Simulation summary

Crystal & Space group & Case & expt. & Method & Remark & Result \\
\hline
monoclinic CaCdCl₄ & C2/m & 2D form, layer number N = 1 & - & PET-OMat-S+D3(BJ) (machine-learned potential) & - & E_f -2.0 eV/atom \\
monoclinic Mg₄O₅Zn & C2/m & F_O (next to 4 Mg and 2 Zn), 20% F-doped & - & PBEsol & - & a-axis lattice constant 10.19 angstrom; b 2.977 angstrom; lattice constant c 7.836 angstrom; mean distance between the dopant and its 6 nearest neighbours 2.338 angstrom; ΔV_atom/V_atom 8.410 % \\
trigonal AsGa₂InP₂ & P3m1 & Ge_P (next to 3 Ga and 1 In), 1 of 8 replaced & - & PBEsol & doubtful & substitution energy E_sub 1.2 eV \\
Cs2GeCl6 & - & (111) film, about 11 Å thick, with Cu for the outermost Cs & - & HSE06 & - & electron affinity χ 6.3 eV \\
akimotoite (magnesium metasilicate) & - & (0001) facet, slab thickness = 13.7 Å & bulk MgSiO3 (enstatite, Pbca): band gap = 8.8 eV (300 K, normal-incidence specular reflectance) & HSE06@PBE & - & calculated smallest direct gap 5.539 eV \\
Heusler MnNi₂Sb & - & - & - & LDA & - & electronic density of states near the Fermi level (within about 0.2 eV) 0.524 states/eV per atom; ⟨vF⟩ 4.719 10⁵ m/s; spin polarisation of the electronic states near the Fermi level -6.05 %; largest atomic spin magnetic moment 3.265 μ_B \\
orthorhombic PbS₂Sn & Amm2 & (010) facet, slab thickness = 8.1 Å & - & HSE06@PBE & - & IP 5.6 eV \\
monoclinic MgO₃Zn₂ & Cm & V_Mg[0] (site 1 of 2), 36-atom cell, μi = μi(pure element) & - & r2SCAN & - & formation energy E_f 8.9 eV \\
TaS₂ (tantalum disulfide) & - & P_S in a sheet, 1 of 24 replaced & - & PBEsol & - & electron work function 5.2 eV \\
In2GaSb3 & P3m1 & Sn substituting for Ga, 1 in 4 & - & r2SCAN & - & electronic density of states near the Fermi level (within about 0.4 eV) 0.124 states/eV per atom \\
monoclinic GePt₂Si & P2₁/m & (010) facet, slab thickness = 5.5 Å & - & PBEsol & - & electron work function 4.7 eV \\
hexagonal C₂NbTa & P6̄m2 & O_C (next to 3 Nb and 2 Ta), 25% O-doped & - & PBE & - & electronic density of states near the Fermi level (within about 0.4 eV) 0.524 states/eV per atom \\
tetragonal AlInP₂ & P4̄m2 & - & - & LDA & - & ΘD (elastic) 380.7 K \\
orthorhombic CSi₃ & Imm2 & - & - & PBEsol & - & volume per atom 15 Å^3/atom \\
LiGaS2 & Pna21 & neutral S vacancy (site 2 of 2), 32-atom cell & undoped LiGaS2 (orthorhombic Pna21): band gap = 4.15 eV (single crystal, optical absorption) & HSE06@PBE & - & calculated largest Eg near the Fermi energy 3.269 eV; calculated energy separation between the highest filled and lowest empty states 3.269 eV \\
HfSe₄Zr & - & Hf_Zr[0] in a sheet, 36-atom host supercell & - & PBEsol & - & calculated largest Eg near the Fermi energy 0.347 eV; calculated energy separation between the highest filled and lowest empty states 0.347 eV \\
zinc-blende cadmium oxide & - & Liᵢ[0], 32-atom host supercell & - & PBEsol & - & largest displacement of a host atom 0.199 angstrom \\
hexagonal AlTa & P6̄m2 & (112̄0) facet, slab thickness = 8.8 Å & - & optB86b-vdW & - & electron work function 4.0 eV \\
trigonal Mo₂Nb₂SSe₆Te & P3m1 & - & - & PBE+D3(BJ) & - & E_f -0.7 eV/atom \\
pre-perovskite PbTiO3 & I4/m & Ge substituting for Pb, 1 in 8 & - & PBE0 & - & calculated largest Eg near the Fermi energy 3.847 eV; calculated energy separation between the highest filled and lowest empty states 3.847 eV \\
NbAl12 & Im-3 & (001) surface, 11.4 Å film & - & PET-OMAD-S (machine-learned potential) & - & surface formation energy 1.3 J/m2 \\
trigonal S₃TeW₂ & P3m1 & Wᵢ[0], 24-atom host supercell & - & PBE+D3(BJ) & - & largest displacement of a host atom 1.028 angstrom \\
NaCl-type silver chloride & - & (110) facet, slab thickness = 9.6 Å & bulk AgCl (Fm-3m): smallest direct gap = 5.1 eV (roughly, at an unstated temperature, from the absorption edge) & PBE & - & calculated smallest direct gap 0.995 eV \\
tetragonal Hf₄SiZn & I422 & - & - & PBE & - & electronic density of states near the Fermi level (within about 0.2 eV) 1.028 states/eV per atom \\
cubic Cu₂O (cuprous oxide) & Pn3̄m & (111) facet, slab thickness = 9.8 Å & ionisation energy = 5.78 eV ((111) face, 90 K, 6 eV laser photoemission) & r2SCAN & - & IP 4.9 eV \\
alpha-molybdenum ditelluride & - & In_Mo, 12.5% In-doped & - & rev-vdW-DF2 & doubtful & total spin magnetic moment of the cell 0.128 μ_B; largest atomic spin magnetic moment 0.070 μ_B \\
rhombohedral ClINi & R3m & 2D form, 3 layers thick & - & PBE+D3(BJ) & - & magnetic moment 0.7 μ_B/atom \\
alpha-quartz silica & - & Cuᵢ[0], 27-atom host supercell & - & PBE & - & largest displacement of a host atom 0.416 angstrom \\
hexagonal NbS₄W & P6̄m2 & V_Nb[0], 24-atom cell, μi = μi(pure element) & - & PBE+D3(BJ) & - & formation energy E_f 5.7 eV \\
orthorhombic CMoW & P2₁2₁2 & (010) facet, slab thickness = 10.5 Å & - & vdW-DF-cx & doubtful: it includes the strain energy of another functional's geometry & surface formation energy 3.9 J/m2 \\
monoclinic CN₃Zr₄ & C2/m & (010) facet, slab thickness = 8.0 Å & - & MACE-MPA-0 (machine-learned potential) & - & surface formation energy 2.5 J/m2 \\
orthorhombic Ag₁₁CuSn₄ & Pmm2 & - & - & r2SCAN+D3(BJ) & - & electronic density of states near the Fermi level (within about 0.4 eV) 0.231 states/eV per atom \\